First-principles data

Formula & Space group & System & Method & Result & observed \\
\hline
ZrGeO4 & C2221 & - & MGGAC & theoretical minimum direct band gap 5.893 eV & - \\
Cd$_3$Zn$_4$Se$_7$ & R3m, no. 160 & - & PBEsol & theoretical minimum direct band gap 0.632 eV & - \\
Sc2Ga2AlN5 & R3m & on the lattice of In2Ga2AlN5 & HSE06 & theoretical minimum direct band gap 3.363 eV & - \\
HgCd$_4$STe$_4$ & R3m, no. 160 & (0001)-plane biaxial strain: +1.6%, cell clamped out of plane & r²SCANh & theoretical minimum direct band gap 0.761 eV & - \\
SrGaAlTeSe3 & Aem2 & - & r²SCAN+D3(BJ)-ATM+SOC & theoretical minimum direct band gap 2.025 eV & - \\
2H-silver aluminium oxide & - & - & PBEsol+SOC & theoretical minimum direct band gap 2.591 eV & - \\
InGa2Te2Se & Cm & +1.5% biaxial strain in the (001) plane & HISS+SOC & theoretical minimum direct band gap 1.912 eV & - \\
Mg3ZnO4 & P3m1 & +0.75% biaxial strain in the (0001) plane & HSE06 & theoretical minimum direct band gap 3.842 eV & - \\
Sn$_2$GeS$_5$Se & P3m1, no. 156 & - & CAM-B3LYP & theoretical minimum direct band gap 3.772 eV & - \\
InAl5AsSb5 & P3m1 & at 1.5 GPa & rSCAN & theoretical minimum direct band gap 0.942 eV & - \\
MgSnP$_2$O$_8$ & C2/m, no. 12 & (100)-plane biaxial strain: -1.5%, cell clamped out of plane & HSE06 & theoretical minimum direct band gap 5.114 eV & - \\
LaTiBiO6 & P312 & - & OFR2 & theoretical minimum direct band gap 2.052 eV & - \\
Ga4AlAs3N2 & C2 & at 16 GPa & HSE06 & theoretical minimum direct band gap 1.594 eV & - \\
zirconium chloride (ZrCl$_4$) & I-42m, no. 121 & at 2 GPa & HISS & theoretical minimum direct band gap 6.267 eV & - \\
monoclinic indium orthovanadate & C2/m, no. 12 & - & r²SCAN+D3(BJ) & theoretical minimum direct band gap 3.484 eV & - \\
Cd2AlBiO6 & R3 & - & WC & theoretical minimum direct band gap 0.866 eV & - \\
Ba$_3$Zr$_2$PbO$_9$ & P-3m1, no. 164 & under biaxial strain of -1.5% in the (0001) plane & LAK & theoretical minimum direct band gap 3.856 eV & - \\
ordered Ga$_{0.25}$Al$_{0.75}$N & R3m, no. 160 & at 8 GPa & N12-SX & theoretical minimum direct band gap 4.902 eV & Ga0.25Al0.75N (alloy, P63mc): band gap = 5.2 eV (film, doped, 295 K, photoluminescence) \\
beta-cristobalite-type germanium(IV) oxide & I-42d, no. 122 & uniaxially strained by +2.4% along [001], zero transverse strain & DD-RSH-CAM & theoretical minimum direct band gap 8.774 eV & unstrained GeO2 (rutile, P42/mnm): band gap = 4.68 eV (10 K, optical absorption) \\
lanthanum sulfoiodide (LaSI) & R-3m, no. 166 & - & DD-RSH-CAM & theoretical minimum direct band gap 4.424 eV & - \\
Te2Se & P63mc & at 3 GPa & HISS & theoretical minimum direct band gap 0.780 eV & - \\
GeClBr & Pmn21 & - & HLE17 & theoretical minimum direct band gap 3.031 eV & - \\
Ba$_3$SrNb$_2$O$_9$ & P-3m1, no. 164 & under biaxial strain of -4.5% in the (10-10) plane & SCAN0 & theoretical minimum direct band gap 5.476 eV & - \\
magnesium gallium selenide (MgGa$_2$Se$_4$) & R-3m, no. 166 & lattice fixed to that of MgAl$_2$Se$_4$ & r²SCAN+D3(BJ) & theoretical minimum direct band gap 0.852 eV & unstrained MgGa2Se4 (R-3m): band gap = 2.2 eV (290 K, optical absorption) \\
orthorhombic CdZn₃TeSSe₂ & Amm2 & - & r2SCAN & theoretical minimum direct band gap 0.496 eV & - \\
Rb$_3$WO$_3$F$_3$ & R3, no. 146 & - & HISS & theoretical minimum direct band gap 6.939 eV & - \\
LuSc$_3$S$_4$F$_4$ & I4mm, no. 107 & under biaxial strain of +2.25% in the (110) plane & HSE06 & theoretical minimum direct band gap 1.589 eV; E$_{strain}$ 7.020 meV/atom; ⟨σ$_∥$⟩ (tension positive) 3.214 GPa & - \\
Na$_3$In$_3$SeS$_5$ & P31m, no. 157 & at 2 GPa & HSE06 & theoretical minimum direct band gap 3.029 eV & - \\
SnSi$_2$Ge$_3$ & Imm2, no. 44 & - & HSE06 & theoretical minimum direct band gap 1.100 eV; directionally averaged hole effective mass (harmonic mean) 0.128 m₀ & - \\
In$_3$AlP$_2$Sb$_2$ & Pmm2, no. 25 & - & GW (G0W0 from HSE06) & theoretical minimum direct band gap 0.881 eV & - \\
hafnium germanate (HfGeO$_4$) & P2$_1$2$_1$2, no. 18 & - & HSE06 & theoretical minimum direct band gap 4.959 eV & - \\
Cd$_4$HgS$_4$Te & Imm2, no. 44 & under biaxial strain of -2% in the (001) plane & HSE06 & theoretical minimum direct band gap 0.996 eV; E$_{strain}$ 3.487 meV/atom; ⟨σ$_∥$⟩ (tension positive) -1.032 GPa & - \\